Calculated properties

crystal & space group & case & measured & method & remark & result \\
\hline
CaLaTeSe & P4mm & 4 + 4 superlattice & - & PET-OMAD-S (machine-learned potential) & - & ΔE$_f$ -1.70 eV/atom \\
AgInS$_2$ & R3m & - & AgInS2 (chalcopyrite, I-42d): band gap = 1.87 eV (direct) & mTASK & - & theoretical E$_{gap}$ 0.00 eV \\
InBiTe$_2$ & R$\bar{3}$m & - & - & PBEsol & - & V/N 32.2 A^3/atom \\
1T-NbS$_2$ & - & - & NbS2 (phase not stated): band gap = 0 eV (a metal, no gap) & HSE12s & - & theoretical E$_{gap}$ 0.00 eV \\
MoTe$_2$F & R$\bar{3}$m & - & - & SCAN+rVV10 & - & theoretical E$_{gap}$ 0.00 eV \\
BaCuBi & P6$_3$/mmc & - & - & PBEsol & - & ΔE$_f$ -0.56 eV/atom \\
Hf2Ni8AgHg & Pmn21 & 2 + 2 superlattice & - & PBEsol & - & theoretical E$_{gap}$ 0.00 eV \\
cubic BaZrO$_3$ & - & - & formation enthalpy = -1780 kJ/mol (298 K, Barin's thermochemical tables) & HSE06 & doubtful: it includes the strain energy of another functional's geometry & ΔE$_f$ -3.48 eV/atom \\
TiNiPt2Ga2 & Amm2 & - & - & PBEsol & - & V/N 14.0 A^3/atom \\
B2 CoAl & Pm-3m & - & band gap = 0 eV (metallic, no gap) & HSE06 & - & theoretical E$_{gap}$ 0.00 eV \\
B2 RhAl & Pm-3m & - & formation enthalpy = -212.7 kJ/mol (powder, direct synthesis calorimetry) & RPA@r2SCAN & - & ΔE$_f$ -1.11 eV/atom \\
2H-GeC & - & - & - & r2SCAN & - & K$_0$ 189 GPa \\
WMoRuRh & P4mm & 1 + 1 superlattice & - & LDA & - & DOS near E$_F$ (about ±0.4 eV) 0.776 states/eV per atom \\
NbIrSi & Pnma & - & - & HSE06 & - & ΔE$_f$ -1.04 eV/atom \\
Pb$_3$SnS$_2$Te$_2$ & Cm & - & - & r2SCAN & - & V/N 30.4 A^3/atom \\
Zr$_2$Mn$_2$Co$_2$SnPb & P$\bar{4}$m2 & 1 + 1 superlattice & - & PBEsol+DMFT & not the ground state; doubtful: the result may owe much to the strain of another method's geometry & largest long-lived d-shell local moment in the paramagnetic state 2.914 μB; maximum equal-time d-shell moment 3.178 μB \\